The (010) surface of Ca3VN3 (space group Cmcm) was studied in DFT (r2SCAN), where its semilocal electron affinity equals 1.27 eV and its semilocal ionisation energy equals 2.33 eV.
A (110) slab of orthorhombic SrSi6N8 (space group Imm2, No. 44) was studied in DFT (r2SCAN), where its semilocal electron affinity equals 0.81 eV and its semilocal ionisation energy equals 4.52 eV.
A (111) slab of cubic caesium aluminate (space group Fd-3m, No. 227) was studied in r²SCAN+rVV10 (remark: from the mean of two faces 1.7 eV apart; about 0.7 eV less on a face of like energy), where its semilocal electron affinity equals -0.75 eV and its semilocal ionisation energy equals 4.63 eV.
Within r²SCAN+rVV10, a (001) slab of orthorhombic MnRb2F8 (space group Pnma, No. 62) (remark: the crystal distorts in a learned potential) is found to have a semilocal electron affinity of 7.76 eV and a semilocal ionisation energy of 8.45 eV.
Within r²SCAN+rVV10, the (10-1) surface of Na2HfS3 (space group C2/m) is found to have a semilocal electron affinity of 3.19 eV and a semilocal ionisation energy of 5.57 eV.
The (001) surface of Sr2ScNbO6 (space group P21/c) was studied in DFT (r2SCAN) (remark: from the mean of two faces 1.9 eV apart; about 1.5 eV more on a face of like energy), where its semilocal electron affinity equals 1.65 eV and its semilocal ionisation energy equals 5.24 eV.
The (001) surface of HfGeO4 (space group I41/a) was studied in r²SCAN+rVV10, where its semilocal electron affinity equals 3.07 eV and its semilocal ionisation energy equals 8.09 eV.
A (101) slab of tetragonal TiBa3O5 (space group I4/mcm, No. 140) was studied in r²SCAN+rVV10 (remark: about 2.0 eV less on a face of like energy), where its semilocal electron affinity equals 1.23 eV and its semilocal ionisation energy equals 4.33 eV.
Within r²SCAN+rVV10, a (0001) slab of rhombohedral Cs2ZrB2O6 (space group R-3m, No. 166) is found to have a semilocal electron affinity of -0.79 eV and a semilocal ionisation energy of 3.20 eV.
Within r²SCAN+rVV10, the (100) surface of orthorhombic ZnSiN2 (space group Pna21) is found to have a semilocal electron affinity of 2.59 eV and a semilocal ionisation energy of 6.47 eV.
Within r²SCAN+rVV10, the (001) surface of Ba2WO5 (space group Pnma) is found to have a semilocal electron affinity of 0.79 eV and a semilocal ionisation energy of 4.04 eV.
Within r²SCAN+rVV10, a (111) slab of monoclinic CdAg2SiTeS3 (space group Cm, No. 8) (remark: a learned potential puts a cut that couldn't be used 0.06 J/m² lower) is found to have a semilocal electron affinity of 4.49 eV and a semilocal ionisation energy of 5.43 eV.
Within r²SCAN+rVV10, a (11-20) slab of rhombohedral AlZnAsS (space group R3m, No. 160) is found to have a semilocal electron affinity of 3.76 eV and a semilocal ionisation energy of 5.60 eV.
A (0001) slab of ilmenite-type cadmium metagermanate was studied in DFT (r2SCAN), where its semilocal electron affinity equals 3.46 eV and its semilocal ionisation energy equals 5.79 eV.
A (100) slab of orthorhombic lithium metagermanate (space group Cmc21, No. 36) was studied in r²SCAN+rVV10, where its semilocal electron affinity equals 2.04 eV and its semilocal ionisation energy equals 6.50 eV.
Within r²SCAN+rVV10, the (10-12) surface of Pb3TeSe2 (space group P-3m1) (remark: about 0.5 eV less on a face of like energy) is found to have a semilocal electron affinity of 3.87 eV and a semilocal ionisation energy of 4.61 eV.
Within DFT (r2SCAN), the (110) surface of ThTi2O6 (space group C2/c) (remark: about 1.1 eV less on a face of like energy) is found to have a semilocal electron affinity of 4.18 eV and a semilocal ionisation energy of 7.90 eV.
A (010) slab of orthorhombic SnZrO3 (space group Pbam, No. 55) was studied in DFT (r2SCAN), where its semilocal electron affinity equals 2.19 eV and its semilocal ionisation energy equals 4.83 eV.
Within DFT (r2SCAN), a (001) slab of β-K2SO4-type dibarium silicate is found to have a semilocal electron affinity of -1.06 eV and a semilocal ionisation energy of 4.34 eV.
Within r²SCAN+rVV10, a (110) slab of gallium monophosphide is found to have a semilocal electron affinity of 3.74 eV and a semilocal ionisation energy of 5.52 eV. In experiments on it, the electron affinity is 3.74 eV ((110) face, photoemission ionisation energy less the band gap) and the ionisation energy is 6.01 eV ((110) face).
A (120) slab of orthorhombic HgBaS2 (space group Pmc21, No. 26) was studied in r²SCAN+rVV10, where its semilocal electron affinity equals 3.19 eV and its semilocal ionisation energy equals 4.63 eV.
A (010) slab of triclinic disodium tetratellurite (space group P-1, No. 2) was studied in r²SCAN+rVV10, where its semilocal electron affinity equals 2.87 eV and its semilocal ionisation energy equals 6.23 eV.
Within DFT (r2SCAN), a (001) slab of beta-distrontium silicate (space group P21/c, No. 14) (remark: about 1.2 eV more on a face of like energy) is found to have a semilocal electron affinity of -0.94 eV and a semilocal ionisation energy of 4.43 eV.
A (001) slab of orthorhombic ZrGeTe3 (space group Pnma, No. 62) was studied in r²SCAN+rVV10, where its semilocal electron affinity equals 4.58 eV and its semilocal ionisation energy equals 4.75 eV.